Calculated properties

Cl3 Fe1 [P312, No. 149] by HSE06 => maximum absolute local magnetic moment on Fe (atomic-sphere integration) 4.11 μ_B, maximum absolute local magnetic moment on Cl (atomic-sphere integration) 0.21 μ_B [expt.: Cl3 Fe1 (R-3): ordered moment = 4.3 μB (for Fe, 4.2 K, neutron diffraction)]
C11H7Cl2NS [P21] by r²SCAN+rVV10 => unsigned quadrupole coupling constant (QCC) of S 37.9 MHz, highest S NQR frequency 21.0 MHz
F4 Ir1 [Cmce, No. 64] by r²SCAN+rVV10 => shortest Ir–F bond length 1.88 Å
K1 S8 Sc5 [C2/m, No. 12] by HSE06 => computed Eg 2.52 eV
Fe1 Li1 O6 Tb2 [R-3, No. 148] by r²SCAN+U => VB1–VB2 splitting in the spin channel of the VBM 0.32 eV
K2 Np1 Rh2 Se6 [C2/m, No. 12] by r²SCAN+rVV10 => magnitude of the Np spin magnetic moment with spin-orbit coupling 2.87 μ_B
Np1 O6 Pu1 Rb2 [Fm-3m, No. 225] by r²SCAN+U => shortest Np–O bond length 2.08 Å, shortest Pu–O bond length 2.24 Å, shortest Rb–O bond length 3.06 Å
Ag3 Al8 Sr3 [Immm, No. 71] by r²SCAN => ε1 at 633 nm -1.4, imaginary permittivity ε″ at 633 nm 25
Ga2 La1 Mg1 Pd1 [Imm2, No. 44] by r²SCAN => free-carrier plasma energy without interband screening 4.43 eV, lowest of the three principal unscreened plasma energies 4.34 eV, first (lowest) plasmon energy 12.65 eV, negative of the ratio of the real to the imaginary part of the permittivity at 633 nm 0.26, solar energy absorption of an opaque layer 40 %, light transmittance τv of a 10 nm layer 26 %
Au4 Y3 [R-3, No. 148] by r²SCAN => plasma energy 2.32 eV, rms band velocity at the Fermi level 3.14 ×10⁵ m/s, product of electrical resistivity ρ and carrier mean free path λ 31.8 ×10⁻¹⁶ Ω m², lowest plasma frequency ωp 2.26 eV, maximum plasma frequency 2.43 eV, resistivity × MFP along the best axis 27.1 ×10⁻¹⁶ Ω m²
Pd14InSb [P4/mmm] by r²SCAN => plasma energy 4.02 eV, rms band velocity at the Fermi level 3.31 ×10⁵ m/s, product of electrical resistivity ρ and carrier mean free path λ 11.5 ×10⁻¹⁶ Ω m², lowest plasma frequency ωp 3.96 eV, maximum plasma frequency 4.05 eV, resistivity × MFP along the best axis 11.5 ×10⁻¹⁶ Ω m²
RbNa2BN2 [I4/mmm] by r²SCAN => effective mass of electrons in the (001) plane 0.36 m_e, conduction-band effective mass along c 0.56 m_e
Cu1 V2 Zn1 [Pmma, No. 51] by r²SCAN => volume-specific absorption cross-section σ_abs/V of a small sphere in H₂O (400–700 nm) 12 μm²/μm³, volume-specific absorption cross-section σ_abs/V of a small sphere in H₂O (700–1350 nm) 4.8 μm²/μm³
Au2 Ge2 Sr1 Y1 [P-3m1, No. 164] by r²SCAN => number of electrons in occupied 4d states per Y atom 1.9, occupied Y 4d band centre relative to EF -2.62 eV, number of electrons in occupied 5d states per Au atom 9.6, occupied Au 5d band centre relative to EF -4.93 eV, number of electrons in occupied 4s states per Ge atom 1.5, occupied Ge 4s band centre relative to EF -8.43 eV
Pu1 Rb3 Sb2 Te6 [C2/m, No. 12] by HSE06 => computed Eg 1.90 eV
Ga6 La1 Y1 [P-6m2, No. 187] by r²SCAN => ε″ (interband, 3 eV) 15, ε″ (interband, 5 eV) 9.8
NiNbO4 [I41md] by HSE06 => computed lowest direct bandgap 2.15 eV
Mn1 V2 [I4/mmm, No. 139] by r²SCAN => CIELAB lightness L* 82, CIE 1976 a* coordinate -1, yellowness (b*) 1, metric chroma C*ab 1
Au1 Cl5 Ga1 [C2/c, No. 15] by r²SCAN+rVV10 => occupied Cl 3p band centre relative to EF -3.20 eV
Ag1 Ga1 Se4 Sn1 [I-4, No. 82] by r²SCAN+rVV10 => tin 5s band centre (filled states only, valence band top at zero) -7.87 eV, number of electrons in occupied 5p states per Sn atom 2.0, number of electrons in occupied 4p states per Se atom 4.5, selenium 4p band centre (filled states only, valence band top at zero) -2.42 eV
O4 Sn1 V1 [Cmmm, No. 65] by HSE06 => computed lowest direct bandgap 2.84 eV, computed band gap with SOC 2.74 eV
Cd1 F6 K1 Rb2 [P21/c, No. 14] by r²SCAN => unsigned quadrupole coupling constant (QCC) of K 0.307 MHz, highest K NQR frequency 0.163 MHz, Vzz at the Cd nucleus 0.42 ×10²¹ V/m², EFG asymmetry (Cd) 0.59
Cr2 Ge1 K2 Se6 [C2/m, No. 12] by r²SCAN+rVV10 => average net Bader charge per K atom 0.80 e, average net Bader charge per Cr atom 1.28 e, average net Bader charge per Ge atom 1.08 e, average net Bader charge per Se atom -0.87 e
C1 Fe1 Ru2 Zr1 [P4/mmm, No. 123] by r²SCAN => g(EF) 0.24 per eV per atom